V4C (I4_1/amd) by DFT-r2SCAN -> atomic volume 11.8 Å3/atom
SrSn2O3 (Pcca), scheme: MBD-FI, parts: layers by HSE06 without dispersion (on r²SCAN+rVV10's structures) -> HSE06 interlayer binding energy without van der Waals correction -0.2 meV/Å²
FeAl15Sb12As4 (R3m) by r²SCAN+rVV10 -> density 4.22 g/cm³, E_coh 3.57 eV per atom
MgRhSb (F-43m) by DFT-r2SCAN -> density 6.93 g/cm³, energy above the convex hull of competing phases 31 meV/atom, E_coh 3.81 eV per atom, density of states at the Fermi level 0.56 per eV per atom
PrThN2 (P4/mmm) by DFT-r2SCAN -> density 9.56 g/cm³, energy above the convex hull of competing phases 36 meV/atom, density of states at the Fermi level 0.27 per eV per atom
AsPO4 (Pnma) by r²SCAN+D4 -> atomic volume 12.5 Å3/atom; vs experimental value: volume 12.71 Å³/atom (diffraction)
ScZr3Sb2 (I4mm), interstitial O by DFT-r2SCAN -> binding energy of a single interstitial O atom 4.99 eV, relaxation volume Ω_rel of an interstitial oxygen atom 6.5 Å3, change in the cell's net magnetic moment due to a single oxygen interstitial 0.00 μB
Mg32SiC15 (Im-3m) by r²SCANh -> atomic volume 13.7 Å3/atom